| crystal | space group | system | functional | remark | result | experimental value |
|---|---|---|---|---|---|---|
| monoclinic NaAgCuF4 | Pc, No. 7 | +6.75% shear strain between [010] and [001] | PBE+D3 | - | largest spin moment on one atom 0.696 μB | - |
| cubic MoO2 | Fm-3m, No. 225 | on the lattice of RhO2 | PBE | - | largest spin moment on one atom 2.259 μB | - |
| SrFeOTe | Cmcm | - | HSEsol | - | largest spin moment on one atom 3.257 μB | - |
| tetragonal Cs4K2Fe2O5 | P4_2/mnm, No. 136 | - | r²SCAN | - | largest spin moment on one atom 3.510 μB | - |
| tetragonal LiMnPO4 | P-42c, No. 112 | - | PBEsol | - | largest spin moment on one atom 4.418 μB; energy relative to the I-4 order 2.393 meV/atom | LiMnPO4 (Pnma): ordered moment 4.29 μB (for Mn) |
| 1144-type RbCaFe4As4 | P4/mmm, No. 123 | - | PBE | - | largest spin moment on one atom 1.530 μB | - |
| orthorhombic Gd2Rh3Ga9 | Cmcm, No. 63 | - | PBE+U | - | largest spin moment on one atom 6.920 μB | - |
| cubic Co4Cd8C | Fd-3m, No. 227 | - | PBE | - | largest spin moment on one atom 0.420 μB | - |
| K2MgFeF6 | C2/m | - | r2SCAN+rVV10 | - | largest spin moment on one atom 3.432 μB | - |
| tetragonal Ba2CoSi2O7 | P-42_1m, No. 113 | spins ferromagnetic | PBEsol | - | largest spin moment on one atom 2.542 μB | - |
| tetragonal VMoO5 | P4/n, No. 85 | +2.4% biaxial strain in the (001) plane | HSE06 | - | largest spin moment on one atom 1.006 μB | unstrained VMoO5 (P4/n): ordered moment 0.41 μB (for V, 2 K, neutron powder diffraction) |
| cubic RuPtAgAl | P-43m, No. 215 | - | r²SCAN | doubtful | largest spin moment on one atom 1.122 μB | - |